DFT results

SevenNet-0 (machine-learned potential) run on AlNbTiC (P-3m1, trigonal), P-3m1 ordered phase, 17% dissimilar pairs finished: volume = 14.4 Å³ per atom
MVS run on Sc3FeSn (Pm-3m) finished: calculated VBM–CBM gap = 0.00 eV
PBEsol run on Ni3Pt3Ti2 (Pmmm, orthorhombic) (remark: doubtful: the average over energy may be far from the value at the Fermi level itself, and can even change the other way) finished: DOS near EF (about ±0.2 eV) = 0.335 states/eV per atom
GW (G0W0 from r2SCAN) run on ordered Mg0.25Hg0.75S (R3m, rhombohedral), under biaxial strain of +2.4% in the (0001) plane, other dimensions fixed finished: calculated smallest direct gap = 0.637 eV
PBEsol run on Co2Ir3W (C2/m, monoclinic), uniaxial [001] strain of -2.25% finished: volume = 13.1 Å³ per atom
MACE-MPA-0 (machine-learned potential) run on Ir3AgCu2 (P3m1), +1% biaxial strain in the (10-10) plane, other dimensions held finished: ΔE vs. the undeformed cell = 3.958 meV/atom, direction-averaged in-plane stress σip (positive for tension) = 4.289 GPa
r2SCAN run on ordered Hg0.8Mg0.2Se0.4Te0.6 (R3m, rhombohedral) finished: formation enthalpy = -0.41 eV per atom
PBEsol run on trigonal BaSi2, -1.5% isotropic strain within the (11-20) plane finished: DOS near EF (about ±0.2 eV) = 0.378 states/eV per atom, mean magnitude of the group velocity on the Fermi surface = 5.909 10⁵ m/s, ΔE vs. the undeformed cell = 3.977 meV/atom, direction-averaged in-plane stress σip (positive for tension) = -1.708 GPa
r2SCAN run on MnTiHfSr3O9 (P3m1, trigonal) finished: density = 6.257 g/cm³, mean nearest-neighbor separation = 2.089 Å, a-axis length = 5.558 Å, lattice constant c = 6.826 Å, ⟨dNN⟩ (Sr site, 12-fold coordination) = 2.783 Å
PBEsol run on Cu5Hg (Cmmm) finished: lowest Γ-point phonon frequency excluding acoustic modes (imaginary reported as negative) = 87.95 cm-1
r2SCAN run on NiCoFe2B4 (Amm2, orthorhombic), under biaxial strain of +1% in the (010) plane, other dimensions fixed finished: DOS near EF (about ±0.2 eV) = 0.366 states/eV per atom, spin polarization near the Fermi level = 29.17 %, maximum local spin moment = 1.324 Bohr magnetons
LDA+U run on perovskite MnTlF3, uniaxial [001] strain of +1% (remark: doubtful) finished: harmonic average of the effective mass of holes over crystal directions = 3.330 m_0
r2SCAN run on BaSmFe2O5 (P4/mmm) finished: net magnetization = 1.58 μB/atom
GW (G0W0 from r2SCAN) run on ZrSe2O6 (P-3m1, trigonal) finished: calculated smallest direct gap = 6.188 eV
PBEsol run on FeMn3Pt4 (I4/mmm, tetragonal) (remark: not the ground state) finished: lowest Γ-point phonon frequency excluding acoustic modes (imaginary reported as negative) = 62.83 cm-1
PBEsol run on BaYSe2Cl (P4/mmm) finished: volume = 30.5 Å³ per atom
r2SCAN run on VNbLi2S4 (P-6m2, hexagonal) finished: calculated smallest direct gap = 0.577 eV
HSE06 run on Ba2GeTe3 (P-3m1, trigonal), in the unit cell of Ba2SnTe3 finished: elastic stiffness c33 = 47.91 GPa, elastic stiffness c44 = 24.35 GPa, ν (Hill average) = 0.228, polycrystalline P-wave velocity = 3.197 km s⁻¹, shear sound speed (polycrystalline) = 1.898 km s⁻¹, elastic-constant Debye temperature TD = 183.3 K
HSE06 run on MgMoN2 (P63/mmc) finished: volume = 9.5 Å³ per atom [measured: volume 9.68 Å³/atom (298 K, diffraction)]
LDA run on Al2PbO4 (P21/m, monoclinic) (remark: doubtful: it includes the strain energy of another functional's geometry) finished: formation enthalpy = -2.73 eV per atom
PET-OMat-S (machine-learned potential) run on Ag2Au8NbTi (P4/mmm, tetragonal) finished: formation enthalpy = -0.16 eV per atom
SevenNet-0 (machine-learned potential) run on Al3Ni3Co2 (Amm2, orthorhombic), pressurized to 2.5 GPa (remark: doubtful: it relaxed to a cell whose proportions differ from the given one's by over 8%) finished: volume = 11.5 Å³ per atom
PBEsol run on L12 Fe3Ge, uniaxial [001] strain of +2% finished: net magnetization = 1.56 μB/atom [measured: unstrained Fe3Ge (cubic L1_2 (ε1), Pm-3m): saturation moment per atom 1.65 μB (0 K)]
PBEsol run on Ag2Al (Pmmn), -1% biaxial strain in the (001) plane finished: calculated VBM–CBM gap = 0.00 eV
PET-OMat-S (machine-learned potential) run on GaHg2CuSe4 (Aem2, orthorhombic) finished: bulk elastic modulus = 49 GPa
r2SCAN run on RuLiO3 (R-3m, rhombohedral) finished: density = 4.302 g/cm³, mean nearest-neighbor separation = 1.959 Å, a-axis length = 5.306 Å, lattice constant c = 14.82 Å, ⟨dNN⟩ (Li site, 9-fold coordination) = 2.588 Å
r2SCAN run on Rb2SBr4 (I4/mmm) finished: volume = 37.8 Å³ per atom
HISS run on C10H6Ga2F4N4 (C2/m), +3% uniaxial strain along [001] finished: calculated smallest direct gap = 5.508 eV
LDA run on C16H10CdN4O2 (P-1, triclinic) (remark: doubtful) finished: me* = 6.71 m_0
DD-PBE0 run on AlNa3F6 (I4/mmm, tetragonal), pressurized to 10 GPa finished: calculated VBM–CBM gap = 12.10 eV
HSE06 run on B4N3As (Amm2, orthorhombic) (remark: doubtful) finished: calculated smallest direct gap = 0.264 eV
LDA run on SrGe2P2 (R-3m, rhombohedral), uniaxial [0001] strain of +1.5% finished: DOS near EF (about ±0.2 eV) = 0.075 states/eV per atom